Calculations on BaMg₂Ga₂N₄(010) surface in No. 8 with DFT (r2SCAN) yield a surface energy per unit area of 1.53 J/m^2.

With DFT (r2SCAN), we obtain for YNiGa(201) surface in No. 62 (no spin) a surface energy per unit area of 1.38 J/m^2.

With DFT (r2SCAN), we obtain for MgV₆₄Si₃₁C₃₂ in No. 187 a volume per atom of 11.2 Å^3/atom.

Calculations on Pt₂Sc₂O₇ in No. 227 (start: r²SCAN) with G₀W₀@r2SCAN yield a smallest vertical gap minus band gap by single-shot GW on r2SCAN orbitals of 0.47 eV.

With DFT (r2SCAN), we obtain for the (211) surface of chalcopyrite AgGaSe2 in I-42d a surface energy per unit area of 0.45 J/m^2.

With r2SCAN+rVV10, we obtain for EuZn₅(20-21) surface in No. 191 a vacuum work function of 3.61 eV.

With DFT (r2SCAN), we obtain for SmTiNi in No. 129 a shear modulus μ of 36 GPa and a Young modulus of 95 GPa.

Calculations on Rb₂Sn₃O₇ in No. 62 with hybrid DFT (HSE06) yield a theoretical band gap of 3.51 eV.

Calculations on YCuTe2 in P2/m with r2SCAN+rVV10 yield a theoretical band gap of 0.34 eV. When YCuTe2 (low-temperature trigonal, P-3m1) is measured, the band gap is 0.6 eV (ceramic).

With hybrid DFT (HSE06), we obtain for GaAlTe₂Se in No. 9 a theoretical band gap of 1.57 eV.

With r2SCAN+rVV10, we obtain for antifluorite dimagnesium germanide(111) surface a semilocal EA of 2.87 eV and a semilocal ionization energy of 3.26 eV.

With r2SCAN, with faces that a learned potential relaxed and DFT didn't, we obtain for LiCePd₂As₂ in No. 164 (face: (0 0 1)) an E_form of a 5 nm particle from MLFF-relaxed slabs not re-relaxed in DFT of -0.824 eV/atom.

Calculations on chalcopyrite lithium selenoindate(102) surface in No. 122 with DFT (r2SCAN) yield a surface energy per unit area of 0.49 J/m^2.

Calculations on InPS₄ in No. 82 with r2SCAN+rVV10 yield a volumetric mass density of 3.16 g/cc, a decomposition energy ΔEd (compound minus competing phases) of 1 meV/atom and an energy of cohesion of 3.58 eV/atom. In the lab, InPS4 (I-4) shows a density of 3.16 g/cm³ (tetragonal).

Calculations on Ag₂HgSnSe₂S₂ in No. 5 with r2SCAN+rVV10 yield a volumetric mass density of 6.09 g/cc, a decomposition energy ΔEd (compound minus competing phases) of 28 meV/atom and an energy of cohesion of 3.02 eV/atom.

Calculations on Mn₅Cd₂Si in No. 139 with DFT (r2SCAN) yield a formation energy of -0.05 eV/atom.

With r2SCAN+rVV10, we obtain for Co2TaSe2 in Pnma an E_exf (no vdW term) of 4.8 meV Å⁻².

With hybrid DFT (HSE06), we obtain for MgSn(AsO₄)₂ in No. 12 a theoretical band gap of 3.80 eV.

Calculations on Zn₃P₂S₈ in No. 119 with DFT (r2SCAN) yield a volumetric mass density of 2.90 g/cc, a decomposition energy ΔEd (compound minus competing phases) of 115 meV/atom and an energy of cohesion of 3.15 eV/atom.

Calculations on FeCo₂Si₂ in No. 51 with DFT (r2SCAN) yield a volume per atom of 11.6 Å^3/atom.

With DFT (r2SCAN), we obtain for Co₆Sn₂B(111) surface in No. 225 a surface energy per unit area of 1.40 J/m^2.

With hybrid DFT (HSE06), we obtain for t-zirconium(IV) oxide a theoretical band gap of 5.74 eV. Experiment gives it a band gap of 5.8 eV (tetragonal).

With DFT (r2SCAN), we obtain for HgCd₃O₄ in No. 31 a magnetic moment per atom of 0.00 μ_B/atom.

Calculations on YGaSe₃ in No. 36 with hybrid DFT (HSE06) yield a theoretical band gap of 2.11 eV.